First-principles data

## Ag2HgSiS4 in #31, -4.5% biaxial strain in the (001) plane
GW (G0W0 from PBEsol) results
theoretical direct gap Eg,dir: 1.276 eV
median energy of optical transitions: 6.071 eV

## HfTaNbN3 (hafnium tantalum niobium nitride) in #156
AM05 results
density of electronic states g(E) within roughly 0.2 eV on either side of the Fermi level: 0.410 states/eV per atom

## CoGaAl2 in Cmcm, -1% biaxial strain in the (010) plane
r²SCAN+rVV10 results
density of electronic states g(E) within roughly 0.2 eV on either side of the Fermi level: 0.344 states/eV per atom
E_strain: 1.713 meV/atom
mean biaxial stress (tension positive): -2.103 GPa

## NiAs-type scandium monotelluride, -1.5% biaxial strain in the (10-10) plane, other dimensions held
DFT (PBEsol) results
density of electronic states g(E) within roughly 0.2 eV on either side of the Fermi level: 0.755 states/eV per atom
E_strain: 6.670 meV/atom
mean biaxial stress (tension positive): -2.799 GPa

## WTi2S6 (tungsten titanium sulfide) in #187
DFT (LDA) results
density of electronic states g(E) within roughly 0.2 eV on either side of the Fermi level: 0.268 states/eV per atom

## ZrSeTe in #24
hybrid DFT (HSE06) results
mass density: 4.253 g cm⁻³
⟨dNN⟩: 2.603 angstrom
length of lattice vector a: 6.329 angstrom
unit cell dimension b: 6.471 angstrom
c-axis length: 11.36 angstrom
⟨d⟩ from the Zr site to its 4 NNs: 2.640 angstrom

## W3GaC2 (tungsten gallium carbide) in #194
DFT (PBEsol) results
V/N: 12.2 Å³ per atom

## CsCu2P (cesium copper phosphide) in #141
PET-MAD-S 1.6 (machine-learned potential) results
V/N: 29.6 Å³ per atom

## C14H14Cl2N2OZn in #2, at 1 GPa
HSE06+D3(BJ) results
remark: doubtful: the cell isn't fully relaxed
theoretical energy band gap: 2.68 eV

## antifluorite dipotassium hexachlororhenate in #225, +3% uniaxial strain along [001], other dimensions held
hybrid DFT (HSE06) results
remark: not the ground state
theoretical energy band gap: 2.82 eV

## Ba2AgGa2O6 (barium silver gallium oxide) in #12
DFT (PBEsol) results
reflectance at 589 nm: 14.09 %
refractive index n (λ = 589 nm): 2.193
Im(ñ) at 589 nm: 0.121
refractive index n (λ = 193 nm): 1.939
Im(ñ) at 193 nm: 0.860

## intermetallic Nb2Ru3Mo4 in #164
DFT (PBEsol) results
theoretical energy band gap: 0.00 eV

## BaSrCo4O8 (barium strontium cobalt oxide) in #162
PBEsol+DMFT results
remark: not the ground state
largest long-lived d-shell local moment in the paramagnetic state: 3.646 μB
largest instantaneous d-electron local moment: 3.686 μB

## Ga3AlAs3Sb in #160, +1.2% biaxial strain in the (0001) plane
DFT (r2SCAN) results
V/N: 24.7 Å³ per atom

## Al2B2PAs3 in #8
RPA@r²SCAN results
formation enthalpy: -0.22 eV per atom

## Nb2CS2 in R-3m, +1.6% uniaxial strain along [11-20]
rev-vdW-DF2 results
V/N: 15.9 Å³ per atom
experimental value: unstrained Nb2CS2 (R-3m): volume = 15.76 Å³/atom (diffraction)